First-principles data

Rb4BrF3 [Pm-3m, #221]; PBE; incompressibility: 18 GPa
AlBN2 [R3m, #160], +1% uniaxial strain parallel to [0001]; PBEsol; average transverse strain: -0.158 %
In2GaAs2Sb [I-4m2, #119]; r2SCAN; theoretical electronic band gap: 0.0 eV
L12 Ni3Ge [Pm-3m, #221], 8 GPa; PBE (remark: doubtful); electronic density of states near the Fermi level (within about 0.2 eV): 0.460 states/eV per atom
3C-carborundum, ε = -2.4% along [110], all other strain components zero; GW (G0W0@PBE); theoretical minimum direct band gap: 5.377 eV; vs experiment: unstrained SiC (3C, F-43m): smallest direct gap = 6.0 eV (298 K)
GaN (gallium mononitride), -2% uniaxial strain parallel to [0001]; GFN1-xTB (tight binding); total energy per atom referenced to zero strain: 3.011 meV/atom; uniaxial stress (tension positive): -3.726 GPa
RuS2 [P42/mnm]; PBE; formation enthalpy: -0.3 eV per atom; vs experiment: RuS2 (Pa-3): formation enthalpy = -48.1 kcal/mol, or -0.695 eV/atom (298 K)
RuCoNiAl3 [P4mm, #99]; PBE; electronic density of states near the Fermi level (within about 0.2 eV): 0.416 states/eV per atom
zinc-blende Si0.5Ge0.5 [F-43m, #216], -1.6% (001) biaxial strain; B3LYP; theoretical minimum direct band gap: 3.170 eV
rock-salt ZrB [Fm-3m]; LDA; electronic density of states near the Fermi level (within about 0.2 eV): 0.570 states/eV per atom; avg. Fermi velocity vF: 6.502 10⁵ m/s
HfZrTiN3 [I4mm, #107]; PET-OMAD-S (machine-learned potential); lowest ω_opt(Γ) (< 0 if imaginary): 143.7 cm⁻¹
cubic antiperovskite K3BrO, cell parameters taken from K3AuO; r2SCAN; average nearest-neighbour interatomic distance: 2.831 Å; ⟨d⟩ from the Br site to its 12 NNs: 3.697 Å
Cs3Bi (tricesium bismuthide) [Fm-3m, #225]; PBEsol; harmonic average of the effective mass of holes over crystal directions: 0.613 mₑ
Ca3BN3 [P4/mmm], -1.2% biaxial strain in the (001) plane; PBEsol; second-order elastic constant C33: 153.4 GPa; second-order elastic constant C44: 8.59 GPa; total energy per atom referenced to zero strain: 2.475 meV/atom; average in-plane normal stress (+ tensile, − compressive): -2.329 GPa; Poisson's ratio (Voigt–Reuss–Hill average): 0.354
zinc-blende boron monophosphide, +0.75% (110) biaxial strain; GFN1-xTB (tight binding) (remark: doubtful); CBM effective mass: 0.52 mₑ; vs experiment: unstrained BP (zincblende, F-43m): electron mass = 0.67 m_e (300 K)
B2 CoAl [Pm-3m]; LDA (remark: doubtful); electronic density of states near the Fermi level (within about 0.4 eV): 0.436 states/eV per atom
Ga3BP4 [P-43m]; PET-MAD-S 1.6 (machine-learned potential); incompressibility: 95 GPa
rock-salt strontium monosulfide, +1.5% (001) biaxial strain; r2SCAN; average volume per atom: 28 Å^3/atom; vs experiment: unstrained SrS (Fm-3m): volume = 27.26 Å³/atom (diffraction)
luzonite Ga0.75Al0.25As [P-43m, #215]; PBEsol; average volume per atom: 23 Å^3/atom
YAuO2 [P63/mmc, #194], cell parameters taken from YAgO2; PBEsol; second-order elastic constant C33: 293.1 GPa; second-order elastic constant C44: 12.87 GPa; Poisson's ratio (Voigt–Reuss–Hill average): 0.378
YSi2 [R-3m], on the lattice of CaSi2; PBEsol; electron-phonon resistivity at 300 K: 17 micro-ohm cm; vs experiment: unstrained YSi2 (phase not stated): resistivity = 69 μΩ cm (298 K)
HfVNb2N4 [P-6m2, #187]; LDA; electronic density of states near the Fermi level (within about 0.2 eV): 0.259 states/eV per atom
AuCuSn2 [P-3m1, #164]; PBEsol; electronic density of states near the Fermi level (within about 0.2 eV): 0.321 states/eV per atom; avg. Fermi velocity vF: 11.32 10⁵ m/s; Voigt–Reuss–Hill shear modulus: 32.06 GPa; isotropic Young's modulus in the Voigt–Reuss–Hill (VRH) scheme: 86.28 GPa; second-order elastic constant C11: 122.7 GPa; second-order elastic constant C12: 82.67 GPa
PbGaSnH [P3m1, #156]; r2SCAN (remark: doubtful); electronic density of states near the Fermi level (within about 0.2 eV): 0.176 states/eV per atom
SbCuS2 [P3m1, #156]; revPBE; CBM effective mass: 0.16 mₑ
AlB2-type NbB2 [P6/mmm], at 2 GPa; LDA; average volume per atom: 9 Å^3/atom
CaGe2 [P-3m1]; r2SCAN+D3(BJ); average volume per atom: 23 Å^3/atom
Cs2TiCl6 (cesium titanium(IV) chloride) [Fm-3m, #225], -0.8% (001) biaxial strain; PBE; average volume per atom: 33 Å^3/atom; vs experiment: unstrained Cs2TiCl6 (Fm-3m): volume = 29.64 Å³/atom (diffraction)
hcp titanium; revTPSS; electronic density of states near the Fermi level (within about 0.2 eV): 1.019 states/eV per atom; avg. Fermi velocity vF: 2.862 10⁵ m/s
KCl (muriate of potash); PBEsol; average volume per atom: 30 Å^3/atom; vs experiment: volume = 31.08 Å³/atom (298 K, diffraction)
BaGaGeH [P3m1]; LDA (remark: doubtful: the gap is so narrow that the bands may be crossed or inverted); theoretical electronic band gap: 0.1 eV
RhAl (rhodium aluminide) [P3m1, #156]; optB86b-vdW; electronic density of states near the Fermi level (within about 0.2 eV): 0.711 states/eV per atom; avg. Fermi velocity vF: 4.648 10⁵ m/s